Calculated properties

| Crystal | Space group | Functional | Volume per atom [Å³ per atom] | observed |
|---|---|---|---|---|
| ScB12 | Fm-3m | r2SCAN meta-GGA | 7.8 | volume = 7.80 Å³/atom (diffraction) |
| CsRu(PO4)2 | C2/m | r²SCANh | 15.4 | - |
| vacancy-ordered double perovskite caesium zirconium chloride | - | r2SCAN meta-GGA | 32.2 | volume = 31.50 Å³/atom (diffraction) |
| Na2CdSe2 | Cc | r²SCAN+rVV10 | 25.7 | - |
| SrZn2P2 | P-3m1 | LAK | 21.1 | - |
| Zr2Al | P-62m | r2SCAN meta-GGA | 21.3 | - |
| half-Heusler ErAuSn | F-43m | r²SCAN+rVV10 | 24.1 | volume = 24.02 Å³/atom (diffraction) |
| Li2Fe5O8 | C2/m | r2SCAN meta-GGA | 9.9 | - |
| Y5CoGe3 | P63/mcm | r2SCAN meta-GGA | 23.4 | - |
| GeO2 | Cmmm | HSE06 hybrid DFT | 10.1 | GeO2 (P42/mnm): volume = 9.26 Å³/atom (diffraction) |
| Chevrel-phase TlMo6S8 | - | r2SCAN meta-GGA | 19.7 | - |
| Ba2SrTi3O9 | P63/mmc | r2SCAN meta-GGA | 12.9 | - |